With PET-OMat-S (machine-learned potential), we obtain for fluorite-type LuH2 (Fm-3m) a cell volume per atom of 10.5 A^3/atom. Experiment gives it a volume of 10.62 Å³/atom (diffraction).
Calculations on rock-salt GaTe (Fm-3m) (-3% uniaxial strain along [111]) with PET-OMat-S (machine-learned potential) yield a cell volume per atom of 25.6 A^3/atom. Experimentally, unstrained GaTe (C2/m) has a volume of 29.94 Å³/atom (diffraction).
With PET-OMAD-S (machine-learned potential), we obtain for delafossite silver indium oxide (R-3m) a cell volume per atom of 14.7 A^3/atom. Measurements on it find a volume of 14.63 Å³/atom (diffraction).
With PET-OMat-S (machine-learned potential), we obtain for hexagonal CuNaSe (P6₃/mmc) a cell volume per atom of 20.5 A^3/atom. In experiments on CuNaSe (P4/nmm), the volume is 19.11 Å³/atom (diffraction).
Calculations on monteponite (cadmium monoxide) with HISS yield a cell volume per atom of 12.8 A^3/atom. As measured, it has a volume of 12.95 Å³/atom (diffraction).
Calculations on orthorhombic PbCdCu₂O₂Te₂ (Fmm2) (pressurized to 2 GPa) with HSE06 yield a cell volume per atom of 20.5 A^3/atom.
With vdW-DF-cx, we obtain for MgOF (C2/m) a cell volume per atom of 10.2 A^3/atom.
With PET-OMat-S (machine-learned potential), we obtain for tetragonal ordered Mg₀.₅Hg₀.₅Se₀.₂₅Te₀.₇₅ (P-4m2) a cell volume per atom of 34.1 A^3/atom.
With r2SCAN, we obtain for Ba2Al3InSe4Te4 (Pm) a cell volume per atom of 33.8 A^3/atom.
Calculations on monoclinic AlGa₂P₂As (Cm) with r2SCAN yield a cell volume per atom of 21.1 A^3/atom.
Calculations on orthorhombic AuC₄N₃ (Ima2) with r2SCAN+D3(BJ) yield a cell volume per atom of 15.5 A^3/atom.
With PBEsol, we obtain for hexagonal ordered Rb₀.₅Na₀.₅ScS₂ (P-6m2) a cell volume per atom of 21.6 A^3/atom.
Calculations on MgZnC4N4S4 (I-4) with PBEsol (remark: doubtful: two programs disagree under PBEsol) yield a cell volume per atom of 22.0 A^3/atom.
Calculations on Ti2N2O (Fmmm) with SCAN+rVV10 yield a cell volume per atom of 14.0 A^3/atom.
Calculations on trigonal ZrLiRbF₆ (P312) with SCAN0 yield a cell volume per atom of 16.8 A^3/atom.
With r2SCAN, we obtain for tetragonal ZnRh₄Ge₂ (P4/mmm) a cell volume per atom of 14.3 A^3/atom.
With r2SCAN+SOC, we obtain for tetragonal Sr₄As₂N (I4/mmm) a cell volume per atom of 28.2 A^3/atom.
With optPBE-vdW, we obtain for MgHfPtZn (F-43m) a cell volume per atom of 17.3 A^3/atom.
Calculations on trigonal Ca₂SrF₆ (P-31m) (+1.6% biaxial strain parallel to (0001)) with r2SCAN yield a cell volume per atom of 16.8 A^3/atom.
With rVV10, we obtain for trigonal TiZrGeS₆ (P3m1) a cell volume per atom of 20.9 A^3/atom.
With r2SCAN, we obtain for tetragonal Cu₂SrO₂ (I4₁/amd) (under uniaxial strain of -2% in the [001] direction) a cell volume per atom of 14.7 A^3/atom.
With PBEsol, we obtain for Bi2O2Se (I4/mmm) (at 2.5 GPa) a cell volume per atom of 17.7 A^3/atom. In the lab, Bi2O2Se (I4/mmm) at ambient pressure shows a volume of 18.49 Å³/atom (diffraction).
With r2SCAN+D3(BJ), we obtain for In2Ga2TeSe2S (Cm) a cell volume per atom of 27.8 A^3/atom.
With PET-MAD-S 1.6 (machine-learned potential), we obtain for trigonal ZnMg₅Te₆ (P-31m) (under uniaxial strain of +2% in the [0001] direction) a cell volume per atom of 26.3 A^3/atom.